First-principles data

Crystal & Symmetry & System & Method & Remark & Result & measured \\
\hline
NbWCr$_{2}$N$_{2}$ & P4mm, #99 & - & PBE & - & lattice parameter along the a axis 2.999 Å; c lattice constant 7.332 Å; ρ$_{calc}$ 10.29 g/cc; mean distance to the closest neighbouring atom 2.067 Å & - \\
AuCu3-type YSn$_{3}$ & - & - & CHGNet 0.3.0 (machine-learned potential) & - & average volume per atom 26.2 Å³ per atom & - \\
Ge$_{7}$C & Amm2, #38 & - & MACE-MPA-0 (machine-learned potential) & - & VRH shear modulus G 31.30 GPa; Young's modulus E in the Hill approximation 81.86 GPa; Poisson's ratio (Hill) 0.308; Vickers hardness (empirical model) 4.726 GPa; longitudinal wave speed c$_{L}$ in a polycrystal 4.589 km s⁻¹; transverse wave speed c$_{T}$ in a polycrystalline solid 2.418 km s⁻¹ & - \\
TiTaW$_{2}$ & P$\bar{3}$m1, #164 & +2% strain along the [11$\bar{2}$0] axis, no transverse cell relaxation & LAK & - & computed bandgap 0.00 eV & - \\
Li5PS4Cl2 & Amm2 & - & PET-MAD-S 1.6 (machine-learned potential) & - & ΔE$_{f}$ -1.43 eV/atom & - \\
Dy$_{4}$Co$_{3}$Ge$_{12}$ & Pmm2, #25 & - & PBE & - & ΔE$_{f}$ -0.50 eV/atom & - \\
HfTiSi2 & Pmc21 & +2.4% uniaxial strain along [100], other dimensions held & PBEsol & - & electronic density of states near the Fermi level (within about 0.2 eV) 0.269 states/eV per atom; strain energy E$_{s}$ 6.767 meV atom⁻¹; uniaxial tensile stress (negative in compression) 6.070 GPa & - \\
zinc blende AlAs & - & biaxially strained by -3% in the (001) plane & PET-OMat-S (machine-learned potential) & without LO-TO splitting & highest optical phonon frequency at Γ 364 cm^-1 & unstrained AlAs (zinc blende, F-43m): highest zone-centre phonon 363 cm⁻¹ (Raman) \\
CsRbFe$_{4}$As$_{4}$ & Cmmm, #65 & biaxially strained by -2.4% in the (100) plane & PBEsol & doubtful: it includes the strain energy of another functional's geometry & strain energy E$_{s}$ -3.988 meV atom⁻¹ & - \\
HfPtSi & F$\bar{4}$3m, #216 & using the TiPtSi cell parameters & PBEsol & without LO-TO splitting & highest optical phonon frequency at Γ 317 cm^-1 & - \\
TiZrGe & Cmcm, #63 & biaxially strained by +1.2% in the (001) plane & PET-MAD-S 1.6 (machine-learned potential) & - & average volume per atom 18.7 Å³ per atom & - \\
InGa2AlO6 & Cm & - & PBE & - & computed direct band gap 2.028 eV & - \\